Calculated properties

According to r2SCAN, Cd5HgSe6 [P31m, #157] has a D_calc of 5.888 g/cm3, a ⟨dNN⟩ of 2.659 angstrom, an a-axis length of 7.531 angstrom, a cell length c of 7.099 angstrom, a Cd–neighbour distance averaged over the 4 closest atoms of 2.659 angstrom and a Hg–neighbour distance averaged over the 4 closest atoms of 2.682 angstrom.

At the WC level, Hf2Zr2Al3 [P6/mmm, #191] shows an electronic DOS in a window of about ±0.4 eV centered on the Fermi energy of 0.590 states/eV per atom.

According to r2SCAN+rVV10, neutral antisite Nb on the Ca sublattice in Ca2CrNbO6 [P21/c, #14] (40-atom host supercell) (remark: not the ground state) has a total magnetization of the cell of 13 Bohr magnetons and a maximum local spin moment of 2.509 Bohr magnetons.

According to PBEsol, the (11-20) face of CsCrVCl6 [P312, #149] (6.2 Å thick) has an electron affinity (EA) of 4.78 eV.

According to HSE06@PBE, a nanosheet of tungstenite (tungsten disulfide) [P63/mmc, #194] (number of layers: 2) has an electron affinity (EA) of 3.54 eV. In experiments on WS2 (R3m), the electron affinity is 3.62 eV (film, 1 layer, inverse photoemission with UPS).

According to r2SCAN+D3(BJ), As incorporated on the Ge sublattice in La2GeBr2 [P-3m1, #164] (1 of 7 replaced) has an a-axis length of 4.397 angstrom, a cell length c of 9.908 angstrom, a mean dopant–neighbour distance over the 6 closest atoms of 3.077 angstrom and a lattice volume change on a per-atom basis of -0.683 %.

According to MS-PBEl, La2Ni3Pd4 [Fmmm, #69] has an electronic DOS in a window of about ±0.4 eV centered on the Fermi energy of 0.901 states/eV per atom.

At the LDA level, the (1 1 0) face of Sc5Ru4Au [P4/mmm, #123] (9.1 Å thick) shows an electronic DOS in a window of about ±0.2 eV centered on the Fermi energy of 0.859 states/eV per atom.

According to SevenNet-l3i5 (machine-learned potential), BaCaCuO3 [C2/m, #12] has an average volume per atom of 15.1 A^3/atom.

At the r2SCAN+SOC level, a neutral missing Si atom in BaCuSi [P213, #198] (24-atom host supercell) shows an electronic DOS in a window of about ±0.4 eV centered on the Fermi energy of 0.488 states/eV per atom.

According to MACE-MPA-0 (machine-learned potential), Zr2CuAuIn2 [P-4m2, #115] has a ΔH_mix relative to ZrAuIn (F-43m) and ZrCuIn (F-43m) of 7.972 meV atom⁻¹.

According to PET-MAD-S 1.6 (machine-learned potential), a neutral missing N atom (site 3 of 6) in ordered HfTa0.5Nb1.5N3 [P3m1, #156] (vs. pure elements, 48 atoms/cell) has a ΔEf of 2.81 eV.

At the r2SCAN level, a neutral missing Zn atom (site 1 of 2) in Mg3Zn4O7 [Imm2, #44] (28-atom host supercell) shows a total magnetization of the cell of 2 Bohr magnetons and a maximum local spin moment of 0.413 Bohr magnetons.

At the LAK level, a neutral missing Mo atom in NbW3MoC5 [P3m1, #156] (40-atom host supercell) shows an electronic DOS in a window of about ±0.4 eV centered on the Fermi energy of 0.275 states/eV per atom.

At the mBEEF level, Ca2MgCu4 [I4/mcm, #140] shows an electronic DOS in a window of about ±0.4 eV centered on the Fermi energy of 0.428 states/eV per atom.

According to PBEsol, Zr5ZnSb3 [P63/mcm, #193] has an electronic DOS in a window of about ±0.4 eV centered on the Fermi energy of 0.521 states/eV per atom.